First-principles data

crystal & symmetry & case & theory & remark & result & measured \\
\hline
BeH(BH4) & I212121 & - & r2SCAN & - & magnetic moment per atom 0.00 μ_B/atom & - \\
Au5Rb4 & C2/m, monoclinic & - & r2SCAN & - & magnetic moment per atom 0.00 μ_B/atom & - \\
Fe4GaMoO8 & Cm & - & r2SCAN+U & - & formation energy from the elements -1.76 eV atom⁻¹ & - \\
MnMg3O4 & Pm-3m, cubic & - & r2SCAN+rVV10 & - & crystallographic density Dx 4.12 g/cm3; energy relative to competing phases 30 meV atom⁻¹; cohesive energy per atom 5.26 eV atom⁻¹ & - \\
Cd4MgTeSe4 & I-4, tetragonal & - & HSE06 & - & calculated bandgap energy 1.84 eV & - \\
NaCsS & P4/nmm, tetragonal & - & r2SCAN & - & bulk modulus B 23 GPa & - \\
MgPSe3 & R-3, rhombohedral & - & r2SCAN+rVV10 & - & average volume per atom 23.9 Å^3/atom & volume = 23.91 Å³/atom (diffraction) \\
BaSO4 & C2/c, monoclinic & - & HSE06 & - & formation energy from the elements -2.31 eV atom⁻¹ & BaSO4 (Pnma): formation enthalpy = -1473.2 kJ/mol, or -2.5448 eV/atom (298 K) \\
BeCoP & Pnma, orthorhombic & - & r2SCAN & - & crystallographic density Dx 5.18 g/cm3; cohesive energy per atom 4.29 eV atom⁻¹; Fermi-level density of states 0.29 per eV per atom & - \\
BiKF4 & P21, monoclinic & - & r2SCAN & - & energy relative to competing phases 21 meV atom⁻¹ & - \\
ReNb2 & P-3m1, trigonal & spin-paired calculation & r2SCAN & - & crystallographic density Dx 12.37 g/cm3; cohesive energy per atom 7.05 eV atom⁻¹; Fermi-level density of states 0.48 per eV per atom & - \\
U6FePbO16 & Imm2, orthorhombic & - & r2SCAN+U+rVV10 & the magnetic order is undecided & magnetic moment per atom 0.50 μ_B/atom & - \\